Compound; Symmetry; System; Functional; Result; lab value
NiTiO2Br2; Pmm2; -; rev-vdW-DF2; "lattice parameter a 3.377 Å; unit cell dimension b 3.848 Å; lattice constant c 8.169 Å; D_calc 4.667 g/cc; mean distance to the closest neighbouring atom 2.144 Å; average spacing between neighboring layers 8.169 Å"; -
gamma-TaNO; -; -; DFT (PBEsol); "lattice parameter a 13.06 Å; unit cell dimension b 3.866 Å; lattice constant c 6.699 Å; D_calc 8.697 g/cc; mean distance to the closest neighbouring atom 1.947 Å; conventional-cell β 107.6 degrees"; a = 12.931, b = 3.874, c = 6.698 Å (powder X-ray diffraction, on the paper's own axes)
Zr2Ti2CN3; R-3m; fluorine-for-nitrogen substitution (next to 3 Ti and 3 Zr), substitution level 1/12; DFT (r2SCAN); "lattice parameter a 3.158 Å; lattice constant c 30.92 Å; average distance from the impurity site to the 6 nearest atoms 2.388 Å; relative change in volume per atom 1.092 %"; -
Y3Pd4; R-3; -; DFT (r2SCAN); "lattice parameter a 13.20 Å; lattice constant c 5.726 Å"; -